Computed values

Be2Si in Fm-3m, -1% biaxial strain in the (001) plane / PBEsol / crystallographic density Dx 2.127 g/cm³ / average nearest-neighbor distance 2.270 angstrom / smallest first-neighbour distance of silicon 2.270 angstrom / longest Si bond length in the first coordination shell 2.270 angstrom / εzz (z normal to the (001) plane) 1.136 %
SSe3SnW in #156 / PBE+D3(BJ) / crystallographic density Dx 7.317 g/cm³ / average nearest-neighbor distance 2.604 angstrom / a-axis lattice constant 3.433 angstrom / unit-cell edge length c 12.71 angstrom / average Sn-site bond length (6 nearest neighbors) 2.706 angstrom
BaHf2O6Sr in #25 / PBEsol / crystallographic density Dx 7.971 g/cm³ / average nearest-neighbor distance 2.226 angstrom / a-axis lattice constant 4.133 angstrom / unit-cell parameter b 8.266 angstrom / unit-cell edge length c 4.134 angstrom / average Hf-site bond length (6 nearest neighbors) 2.067 angstrom
CrO4V in #65 / LDA / crystallographic density Dx 5.006 g/cm³ / average nearest-neighbor distance 1.882 angstrom / a-axis lattice constant 6.246 angstrom / unit-cell parameter b 6.302 angstrom / unit-cell edge length c 2.814 angstrom / average Cr-site bond length (6 nearest neighbors) 1.882 angstrom
ordered Ga0.5Al0.5P in #160 / PBE / crystallographic density Dx 3.154 g/cm³ / average nearest-neighbor distance 2.383 angstrom / a-axis lattice constant 3.895 angstrom / unit-cell edge length c 19.08 angstrom / average P-site bond length (4 nearest neighbors) 2.385 angstrom
Al2GaSb5Sc2 in #8, Cm atomic arrangement with 50% mixed pairs / PBEsol / crystallographic density Dx 4.382 g/cm³ / average nearest-neighbor distance 2.694 angstrom / a-axis lattice constant 7.579 angstrom / unit-cell parameter b 23.00 angstrom / unit-cell edge length c 7.580 angstrom / conventional-cell β 109.4 degrees
Ga4AlAs5 in Cm / PBE / crystallographic density Dx 4.761 g/cm³ / average nearest-neighbor distance 2.486 angstrom / a-axis lattice constant 13.48 angstrom / unit-cell parameter b 4.067 angstrom / unit-cell edge length c 9.953 angstrom / conventional-cell β 119.5 degrees
delafossite CuInO2 / r2SCAN / crystallographic density Dx 6.350 g/cm³ / average nearest-neighbor distance 1.923 angstrom / a-axis lattice constant 3.311 angstrom / unit-cell edge length c 17.38 angstrom / average In-site bond length (6 nearest neighbors) 2.187 angstrom [experimental value: a = 3.292, c = 17.388 Å (diffraction)]
B2CGeHg in #31 / PBEsol / crystallographic density Dx 7.037 g/cm³ / average nearest-neighbor distance 1.944 angstrom / a-axis lattice constant 2.833 angstrom / unit-cell parameter b 11.51 angstrom / unit-cell edge length c 4.442 angstrom / average Hg-site bond length (9 nearest neighbors) 2.864 angstrom
TiTaCN in P3m1 / PBEsol / crystallographic density Dx 10.06 g/cm³ / average nearest-neighbor distance 2.190 angstrom / a-axis lattice constant 2.960 angstrom / unit-cell edge length c 5.542 angstrom / average Ta-site bond length (6 nearest neighbors) 2.214 angstrom
Al3C6Nb4 in #194 / PBEsol / crystallographic density Dx 6.064 g/cm³ / average nearest-neighbor distance 2.097 angstrom / a-axis lattice constant 3.232 angstrom / unit-cell edge length c 31.77 angstrom / average Nb-site bond length (6 nearest neighbors) 2.276 angstrom
GeTi3O8 in C2 / PBE / crystallographic density Dx 1.996 g/cm³ / average nearest-neighbor distance 1.789 angstrom / a-axis lattice constant 8.305 angstrom / unit-cell parameter b 8.306 angstrom / unit-cell edge length c 8.303 angstrom / conventional-cell β 90.01 degrees
InTe4V in #187 / PBE+D3(BJ) / crystallographic density Dx 7.000 g/cm³ / average nearest-neighbor distance 2.845 angstrom / a-axis lattice constant 3.824 angstrom / unit-cell edge length c 12.66 angstrom / average In-site bond length (6 nearest neighbors) 2.952 angstrom
Se5TaV in #26 / PBEsol / crystallographic density Dx 6.234 g/cm³ / average nearest-neighbor distance 2.395 angstrom / a-axis lattice constant 4.576 angstrom / unit-cell parameter b 9.259 angstrom / unit-cell edge length c 7.881 angstrom / average first-shell bond length around the Se site 2.500 angstrom
BeO2Zn in #12 / PBEsol / crystallographic density Dx 4.319 g/cm³ / average nearest-neighbor distance 1.662 angstrom / a-axis lattice constant 5.141 angstrom / unit-cell parameter b 10.74 angstrom / unit-cell edge length c 4.467 angstrom / conventional-cell β 95.83 degrees
spinel CdCr2S4 / PBE / crystallographic density Dx 4.188 g/cm³ / average nearest-neighbor distance 2.436 angstrom / a-axis lattice constant 10.30 angstrom / average Cd-site bond length (4 nearest neighbors) 2.514 angstrom [experimental value: density = 4.23 g/cm³ (spinel, experimental density), a = 10.21 Å (spinel)]
AlInN3Sc in #8, Cm atomic arrangement with 29% mixed pairs / PBE / crystallographic density Dx 4.702 g/cm³ / average nearest-neighbor distance 1.985 angstrom / a-axis lattice constant 5.928 angstrom / unit-cell parameter b 10.31 angstrom / unit-cell edge length c 10.57 angstrom / conventional-cell β 90.19 degrees
LaScSn in I4/mmm / PBEsol / crystallographic density Dx 5.896 g/cm³ / average nearest-neighbor distance 3.135 angstrom / a-axis lattice constant 4.527 angstrom / unit-cell edge length c 16.63 angstrom / average Sn-site bond length (9 nearest neighbors) 3.202 angstrom
SSeTi in #164 / PBE+D3(BJ) / crystallographic density Dx 4.589 g/cm³ / average nearest-neighbor distance 2.476 angstrom / a-axis lattice constant 3.412 angstrom / unit-cell edge length c 11.40 angstrom / average Ti-site bond length (6 nearest neighbors) 2.476 angstrom
As2GaIn2P in #156 / PBEsol / crystallographic density Dx 5.231 g/cm³ / average nearest-neighbor distance 2.493 angstrom / a-axis lattice constant 4.155 angstrom / unit-cell edge length c 10.20 angstrom / average In-site bond length (4 nearest neighbors) 2.582 angstrom
AsGd2O2 in #139 / PBEsol / crystallographic density Dx 7.682 g/cm³ / average nearest-neighbor distance 2.451 angstrom / a-axis lattice constant 3.776 angstrom / unit-cell edge length c 12.78 angstrom / average As-site bond length (20 nearest neighbors) 3.577 angstrom
Ni in Fm-3m, at 4.5 GPa / PBEsol / crystallographic density Dx 9.579 g/cm³ / average nearest-neighbor distance 2.432 angstrom / minimum Ni–neighbor distance d_min 2.432 angstrom [experimental value: Ni (fcc, Fm-3m) at ambient pressure: density = 8.908 g/cm³]
Ir2MgScY4 in #166 / PBE / crystallographic density Dx 7.376 g/cm³ / average nearest-neighbor distance 3.038 angstrom / a-axis lattice constant 5.003 angstrom / unit-cell edge length c 25.21 angstrom / average Ir-site bond length (14 nearest neighbors) 3.303 angstrom
C2GePb3 in #8 / r2SCAN / crystallographic density Dx 8.764 g/cm³ / average nearest-neighbor distance 2.383 angstrom / a-axis lattice constant 14.60 angstrom / unit-cell parameter b 3.952 angstrom / unit-cell edge length c 9.788 angstrom / conventional-cell β 105.5 degrees
hcp Ru in #194 / PBEsol / crystallographic density Dx 12.61 g/cm³ / average nearest-neighbor distance 2.630 angstrom / a-axis lattice constant 2.692 angstrom / unit-cell edge length c 4.243 angstrom / average Ru-site bond length (12 nearest neighbors) 2.661 angstrom [experimental value: density = 12.2 g/cm³ (hexagonal close packed), a = 2.704, c = 4.279 Å (293 K, graphical extrapolation from 303 K, X-ray diffraction)]
AlN5Ti4 in #166 / PBEsol / crystallographic density Dx 5.242 g/cm³ / average nearest-neighbor distance 2.066 angstrom / a-axis lattice constant 2.951 angstrom / unit-cell edge length c 36.35 angstrom / average Ti-site bond length (6 nearest neighbors) 2.103 angstrom
CuGaSSe in #25 / r2SCAN / crystallographic density Dx 5.038 g/cm³ / average nearest-neighbor distance 2.322 angstrom / a-axis lattice constant 3.787 angstrom / unit-cell parameter b 3.853 angstrom / unit-cell edge length c 5.518 angstrom / average Ga-site bond length (4 nearest neighbors) 2.373 angstrom
tetrataenite (FeNi) / PBEsol / crystallographic density Dx 8.759 g/cm³ / average nearest-neighbor distance 2.476 angstrom / a-axis lattice constant 2.476 angstrom / unit-cell edge length c 3.542 angstrom / minimum Ni–neighbor distance d_min 2.476 angstrom [experimental value: a = 2.533, c = 3.582 Å (tetrataenite, tetraauricupride type, primitive tetragonal cell, Z=1); FeNi (tetrataenite, P4/mmm): density = 8.275 g/cm³ (calculated from cell)]
cubic perovskite F3MnRb in #221, +1% uniaxial deformation along [110] / LDA / crystallographic density Dx 4.666 g/cm³ / average nearest-neighbor distance 2.230 angstrom / smallest first-neighbour distance of rubidium 2.902 angstrom / longest Rb bond length in the first coordination shell 2.943 angstrom / mean strain normal to the load axis -0.312 % [experimental value: unstrained F3MnRb (Pm-3m): density = 4.298 g/cm³ (single crystal, 298 K, X-ray lattice constant)]
ordered Zr0.5Ti0.5O2 in #113 / PBE / crystallographic density Dx 4.736 g/cm³ / average nearest-neighbor distance 1.987 angstrom / a-axis lattice constant 4.775 angstrom / unit-cell edge length c 6.247 angstrom / average Zr-site bond length (6 nearest neighbors) 2.104 angstrom [experimental value: Zr0.5Ti0.5O2 (orthorhombic, Pbcn): density = 5.15 g/cm³ (theoretical density from unit cell)]
AgInLi4Si2 in #166 / PBEsol / crystallographic density Dx 4.268 g/cm³ / average nearest-neighbor distance 2.631 angstrom / a-axis lattice constant 4.380 angstrom / unit-cell edge length c 21.54 angstrom / average Si-site bond length (14 nearest neighbors) 2.864 angstrom
Ge3IrLa in #107 / PBEsol / crystallographic density Dx 9.319 g/cm³ / average nearest-neighbor distance 2.579 angstrom / a-axis lattice constant 4.412 angstrom / unit-cell edge length c 10.05 angstrom / average Ir-site bond length (5 nearest neighbors) 2.435 angstrom [experimental value: a = 4.434 Å (single crystal, 300 K, single-crystal X-ray diffraction)]